Calculated properties

At the WC level, HfCoGe2Si2 (space group R3m) shows a density of states within about 0.2 eV of the Fermi level of 0.287 states/eV per atom.
According to SevenNet-0 (machine-learned potential), Ni3Ag3Sn2 (space group Pmm2) (remark: without LO-TO splitting) has a highest zone-center phonon of 215 cm⁻¹.
According to PBE, SnSi2Ge3 (space group Cc) has a lowest optical phonon at the zone centre (negative if imaginary) of 58.65 cm⁻¹.
According to PBEsol, europium digermanide (EuGe2) (space group P6/mmm) has a mean Fermi velocity of 5.788 10⁵ m/s and a largest spin moment on one atom of 6.980 μB.
At the r2SCAN level, TiTaW6 (space group Pmmm) (-0.8% isotropic strain within the (001) plane) shows a density of states within about 0.2 eV of the Fermi level of 0.489 states/eV per atom, an energy relative to the unstrained cell of 3.091 meV/atom and a mean in-plane stress, positive in tension of -3.688 GPa.
According to LDA, GeSSe (space group P-3m1) has a density of states within about 0.2 eV of the Fermi level of 0.226 states/eV per atom, a shear modulus (Hill average) of 21.30 GPa, a Young's modulus (Hill average) of 54.79 GPa, an elastic constant C11 of 134.8 GPa, an elastic constant C12 of 55.18 GPa and an elastic constant C13 of 19.28 GPa.
At the MACE-MPA-0 (machine-learned potential) level, Ta2NbAl9 (space group C2/m) shows a formation energy of -0.37 eV per atom.
At the PBEsol level, Hf2ZrGeO8 (space group Pmm2) shows a computed smallest direct gap of 1.164 eV.
At the MACE-MPA-0 (machine-learned potential) level, Pb2HfTiO6 (space group P4mm) (-0.8% isotropic strain within the (110) plane) shows an energy relative to the unstrained cell of 1.071 meV/atom and a mean in-plane stress, positive in tension of -1.572 GPa.
At the HSE06+D3(BJ)-ATM level, Cu2CdSnTe2S2 (space group Fmm2) (+1% biaxial strain in the (001) plane) shows a computed smallest direct gap of 0.522 eV.
At the PBEsol level, Cs2PdI6 (space group I4/mmm) (+0.5% isotropic strain within the (001) plane) shows a lattice constant a of 8.910 Å, a lattice constant c of 8.960 Å, a density of 5.293 g/cm³, a mean distance to the nearest neighbour of 2.972 Å, a shortest distance from I to its first shell of neighbours of 2.631 Å and a longest distance from I to its first shell of neighbours of 3.031 Å. Measurements on unstrained Cs2PdI6 (I4/mmm) find a = 8.987, c = 9.24 Å (single crystal, single-crystal X-ray diffraction).
At the LDA level, hcp thulium (space group P6_3/mmc) (-1.5% isotropic strain within the (0001) plane) shows a largest spin moment on one atom of 1.178 μB, an energy relative to the unstrained cell of 3.328 meV/atom and a mean in-plane stress, positive in tension of -1.247 GPa. As measured, unstrained Tm (hexagonal, P63/mmc) has an ordered moment of 7 μB (for Tm, neutron diffraction).
At the SevenNet-0 (machine-learned potential) level, Co3Pt2Ni3 (space group Pm) shows a bulk modulus of 262 GPa.
According to LAK, LaLu2ScO6 (space group P3m1) has a computed band gap of 4.15 eV.
At the PET-OMAD-S (machine-learned potential) level, PbSi5Ge6 (space group Pmm2) (remark: without LO-TO splitting) shows a highest zone-center phonon of 393 cm⁻¹.
At the PBEsol level, HfTiN2O (space group Cm) (+1.12% shear strain between [100] and [010]) (remark: doubtful) shows an electron effective mass of 1.49 electron masses.
According to PBE, Na2CuF4 (space group P2_1/c) (+3% [010] uniaxial strain) has a longest distance from Na to its first shell of neighbours of 2.812 Å and a mean transverse strain of -0.971 %.
According to HSE06@PBE, PbHgSSe (space group P6_3mc) has a computed band gap of 1.26 eV.
At the PBE level, Fe3PtCo (space group P4mm) shows a magnetic moment of 2.04 μB per atom.
At the LDA level, ordered PtGe0.25Si0.75 (space group Pm) (+1.2% isotropic strain within the (100) plane) shows a density of states within about 0.2 eV of the Fermi level of 0.260 states/eV per atom.
According to SevenNet-0 (machine-learned potential), FeCo3PdNi3 (space group P-4m2) has an elastic constant C44 of 90.95 GPa, a Poisson's ratio (Hill average) of 0.371, a longitudinal speed of sound in a polycrystal of 5.483 km/s, a transverse speed of sound in a polycrystal of 2.480 km/s and an elastic Debye temperature of 369.5 K.
At the LDA level, monoclinic zirconium(IV) oxide (remark: doubtful) shows a hole mass (harmonic mean over directions) of 2.562 m_e.
At the PET-OMAD-S (machine-learned potential) level, Pt3Pb2TeS (space group R3m) (remark: doubtful: it relaxed to a cell whose proportions differ from the given one's by over 8%) shows an elastic constant C44 of 22.04 GPa.
At the LAK level, Mg3Zn3S5Se (space group P3m1) (-2.25% [11-20] uniaxial strain) shows an electron effective mass of 0.26 electron masses.
At the PBE level, rubidium graphite (RbC8) (space group P6/mmm) (+1.5% isotropic strain within the (0001) plane) shows a lattice constant a of 5.047 Å, a density of 2.387 g/cm³, a mean distance to the nearest neighbour of 1.651 Å, a shortest distance from Rb to its first shell of neighbours of 3.213 Å, a longest distance from Rb to its first shell of neighbours of 3.213 Å and a strain normal to the (0001) plane of -1.839 %.
According to PBE, Si4Ge3C (space group P-43m) (-3% isotropic strain within the (001) plane) has a density of states at the Fermi level of 0.049 states/eV per atom.
At the PBEsol level, CeC3O6H3 (space group R3m) (-2% isotropic strain within the (0001) plane) shows a volume of 10.0 Å³ per atom. Experimentally, unstrained CeC3O6H3 (R3m) has a volume of 10.49 Å³/atom (296 K, diffraction).
According to r2SCAN, Na4Mg2CS2 (space group P4/mmm) has a volume of 20.3 Å³ per atom.
At the PBEsol level, Ti2PtNiSi4 (space group Pm) ((001) in-plane biaxial strain of +1%, no out-of-plane cell relaxation) shows a density of states within about 0.2 eV of the Fermi level of 0.318 states/eV per atom.
According to PBEsol, ordered In0.75Al0.25P (space group R3m) has a volume of 24.1 Å³ per atom.
According to PET-MAD-S 1.6 (machine-learned potential), CdHgSeTe (space group P3m1) has an elastic constant C44 of 8.53 GPa, a Poisson's ratio (Hill average) of 0.376, a longitudinal speed of sound in a polycrystal of 2.914 km/s, a transverse speed of sound in a polycrystal of 1.301 km/s and an elastic Debye temperature of 137.1 K.
At the PBE level, HfSe2 (space group P21/c) (remark: without LO-TO splitting) shows a highest zone-center phonon of 236 cm⁻¹.